Simulation summary

We ran PBE on L12 scandium trialuminide and found that its mean density of states in a window of roughly ±0.2 eV centred on E_F is 0.341 states/eV per atom and its average v_F is 6.968 10⁵ m/s.

When WP (tungsten phosphide) (#225) is calculated with PBE, the mean density of states in a window of roughly ±0.2 eV centred on E_F is 1.048 states/eV per atom, the average v_F is 5.477 10⁵ m/s and the total energy with respect to the WC structure type is 802.3 meV atom⁻¹.

We ran PBE on CuMo (#65) (with the lattice vectors of TiMo) and found that its mean density of states in a window of roughly ±0.2 eV centred on E_F is 1.111 states/eV per atom and its average v_F is 4.019 10⁵ m/s.

When FeB (iron monoboride) (#62) (+2.4% strain along the [010] axis, no transverse cell relaxation) is calculated with WC, the mean density of states in a window of roughly ±0.2 eV centred on E_F is 0.811 states/eV per atom, the spin polarisation near the Fermi level is -77.60 % and the max. atomic spin moment m_s is 1.177 Bohr magnetons. When unstrained FeB (Pnma) is measured, the ordered moment is 1.1 μB (for Fe, 4 K, magnetisation).

We ran LDA on ZrSi4C3Ge2 (#156) and found that its mean density of states in a window of roughly ±0.2 eV centred on E_F is 0.293 states/eV per atom.

We ran PBEsol on La2AlRuO6 (P4/mmm) and found that its mean density of states in a window of roughly ±0.2 eV centred on E_F is 0.345 states/eV per atom.

When RbNb2O5 (Cmmm) is calculated with PBEsol, the mean density of states in a window of roughly ±0.2 eV centred on E_F is 0.209 states/eV per atom.

When SrCo2ZrO6 (#123) (at 6 GPa) is calculated with PBEsol (remark: doubtful), the mean density of states in a window of roughly ±0.2 eV centred on E_F is 0.392 states/eV per atom.

When TbCd2Ga (#225) is calculated with PBEsol (remark: doubtful), the mean density of states in a window of roughly ±0.2 eV centred on E_F is 2.109 states/eV per atom.

We ran PBEsol on Co2Ni2SnGe (#156) (at 5 GPa) and found that its mean density of states in a window of roughly ±0.2 eV centred on E_F is 0.857 states/eV per atom.

We ran PBEsol on δ-Ni2Al3 (#164) and found that its mean density of states in a window of roughly ±0.2 eV centred on E_F is 0.263 states/eV per atom.

We ran optB88-vdW on B2 MgAg and found that its mean density of states in a window of roughly ±0.2 eV centred on E_F is 0.288 states/eV per atom, its average v_F is 13.06 10⁵ m/s, its Hill-averaged shear modulus G_H is 30.72 GPa, its aggregate shear-wave velocity V_S is 2.265 km s⁻¹ and its Debye temperature from elastic wave velocities is 285.6 K.

We ran PBE on Ni3Cu4 (#12) (+1.5% strain along the [010] axis, no transverse cell relaxation) (remark: doubtful) and found that its mean density of states in a window of roughly ±0.2 eV centred on E_F is 0.836 states/eV per atom and its spin polarisation near the Fermi level is -25.50 %.

When B2NSb (R3m) is calculated with RPBE, the mean density of states in a window of roughly ±0.2 eV centred on E_F is 0.204 states/eV per atom and the average v_F is 4.620 10⁵ m/s.

When SrPb2Si2 (P-3m1) (on the lattice of SrAl2Si2) is calculated with PBEsol, the mean density of states in a window of roughly ±0.2 eV centred on E_F is 0.477 states/eV per atom, the directionally averaged bare plasma frequency is 4.891 eV, the direction-averaged resistivity scaling figure of merit (ρ_0λ) is 14.71 10⁻¹⁶ Ω m² and the ρλ perpendicular to the c-axis is 20.59 10⁻¹⁶ Ω m².

When MoNi (#123) is calculated with WC, the mean density of states in a window of roughly ±0.2 eV centred on E_F is 1.081 states/eV per atom and the average v_F is 3.877 10⁵ m/s.

When MgSc2Ga2 (#127) is calculated with LDA, the mean density of states in a window of roughly ±0.2 eV centred on E_F is 0.730 states/eV per atom.

We ran PBE on PdRuSi (P-62m) (-1% biaxial strain in the (0001) plane) and found that its mean density of states in a window of roughly ±0.2 eV centred on E_F is 0.950 states/eV per atom and its max. atomic spin moment m_s is 0.000 Bohr magnetons.

We ran PBE on CuInF4 (Cmmm) (remark: doubtful) and found that its mean density of states in a window of roughly ±0.2 eV centred on E_F is 0.283 states/eV per atom and its spin polarisation near the Fermi level is -71.21 %.

We ran PBE on a sheet of AuGaSeTe and found that its mean density of states in a window of roughly ±0.2 eV centred on E_F is 0.653 states/eV per atom.

We ran LAK on Sr2TiNbO6 (#123) (+0.8% (100) biaxial strain) and found that its mean density of states in a window of roughly ±0.2 eV centred on E_F is 0.230 states/eV per atom.

We ran PBEsol on TaNb2N3 (#187) and found that its mean density of states in a window of roughly ±0.2 eV centred on E_F is 0.094 states/eV per atom.

When VBGe2 (#160) is calculated with PBE, the mean density of states in a window of roughly ±0.2 eV centred on E_F is 0.423 states/eV per atom and the average v_F is 5.158 10⁵ m/s.

When TaMoC2 (#166) (at 9 GPa) is calculated with PBEsol, the mean density of states in a window of roughly ±0.2 eV centred on E_F is 0.435 states/eV per atom and the average v_F is 5.911 10⁵ m/s.

When Ir2Si (#194) is calculated with r2SCAN, the mean density of states in a window of roughly ±0.2 eV centred on E_F is 0.470 states/eV per atom.

When La2IrCuSb4 (#115) is calculated with PBEsol, the mean density of states in a window of roughly ±0.2 eV centred on E_F is 0.645 states/eV per atom.

When In (indium) (#221) is calculated with MS2, the mean density of states in a window of roughly ±0.2 eV centred on E_F is 0.523 states/eV per atom and the average v_F is 13.58 10⁵ m/s.

We ran PBE on Au3Ag3Sn2 (#187) and found that its mean density of states in a window of roughly ±0.2 eV centred on E_F is 0.282 states/eV per atom.

When D022 zirconium trialuminide is calculated with LDA, the mean density of states in a window of roughly ±0.2 eV centred on E_F is 0.351 states/eV per atom and the average v_F is 5.835 10⁵ m/s.

We ran WC on LiRhZn2 (Fm-3m) and found that its mean density of states in a window of roughly ±0.2 eV centred on E_F is 0.314 states/eV per atom and its average v_F is 8.618 10⁵ m/s.

When Hf2TaS3Se3 (#156) (ε_biax = -3.6% in the (0001) plane, all other strains zero) is calculated with PBEsol, the mean density of states in a window of roughly ±0.2 eV centred on E_F is 0.310 states/eV per atom.

We ran PBE on Sr2RuNbO6 (#123) (-2% axial strain in the [001] direction) and found that its mean density of states in a window of roughly ±0.2 eV centred on E_F is 0.226 states/eV per atom, its spin polarisation near the Fermi level is 13.03 % and its max. atomic spin moment m_s is 0.204 Bohr magnetons.